{"formula": "Ti4Pt4Sn3Si", "sg": "Pmm2, No. 25", "xc": "PBEsol", "min. optical phonon freq. at Γ (imag. as negative) [cm-1]": 75.77}
{"formula": "SrCo2Ga2", "sg": "I4/mmm, No. 139", "xc": "PBEsol", "remark": "without LO-TO splitting", "maximum zone-center phonon frequency (no LO-TO splitting) [cm-1]": 287}
{"formula": "Zr2Zn3In", "sg": "Pmm2", "xc": "r2SCAN", "average volume per atom [Å³/atom]": 18.3}
{"formula": "Cu3Au-type Pt3Sn", "xc": "LDA", "computed band gap [eV]": 0.00}
{"formula": "CdSrBiAsO6", "sg": "R3, No. 146", "xc": "PBEsol", "formation energy [eV per atom]": -1.59}
{"formula": "BeAl2Te3Se", "sg": "P1, No. 1", "case": "under uniaxial strain of +1.5% in the [100] direction", "xc": "r2SCAN", "average volume per atom [Å³/atom]": 27.7}
{"formula": "Cs2NaAlF6", "sg": "Fm-3m, No. 225", "xc": "SevenNet-0 (machine-learned potential)", "remark": "without LO-TO splitting", "maximum zone-center phonon frequency (no LO-TO splitting) [cm-1]": 505}
{"formula": "Li2GeSe2Te", "sg": "Imm2", "xc": "AM05", "average volume per atom [Å³/atom]": 25.8}
{"formula": "Lu2Ti2O7", "sg": "C2/m", "case": "+1.5% uniaxial strain along [001]", "xc": "HSE06+BSE", "remark": "doubtful", "binding energy E_b of the lowest-energy direct exciton [eV]": 1.093, "lowest bright exciton energy [eV]": 4.552, "BSE refractive index at 589 nm": 2.080}
{"formula": "TiRh5", "sg": "Cmmm, No. 65", "xc": "optB88-vdW", "average DOS within approximately ±0.2 eV of the Fermi level [states/eV per atom]": 1.124}
{"formula": "SrPdAlSi2", "sg": "I-4m2, No. 119", "xc": "SevenNet-0 (machine-learned potential)", "remark": "without LO-TO splitting", "maximum zone-center phonon frequency (no LO-TO splitting) [cm-1]": 318}
{"formula": "BiCuO4", "sg": "Cmmm, No. 65", "case": "under biaxial strain of +1% in the (001) plane", "xc": "PBEsol", "min. optical phonon freq. at Γ (imag. as negative) [cm-1]": 117.2}
{"formula": "Sn3S4Se2", "sg": "C2/m, No. 12", "case": "under uniaxial strain of -1.5% in the [010] direction", "xc": "r2SCAN+D3(BJ)", "remark": "without LO-TO splitting", "maximum zone-center phonon frequency (no LO-TO splitting) [cm-1]": 331}
{"formula": "Ta3NiPt", "sg": "Fmm2", "xc": "PBEsol+DMFT", "computed band gap [eV]": 0.00}
{"formula": "Ag6P2O6SeS", "sg": "R3, No. 146", "xc": "LDA", "directionally averaged hole effective mass (harmonic mean) [m0]": 0.729}
{"formula": "wolframite-type GaNbO4", "experiment": "GaNbO4 (C2): volume 12.59 Å³/atom (diffraction)", "xc": "vdW-DF2", "average volume per atom [Å³/atom]": 11.5}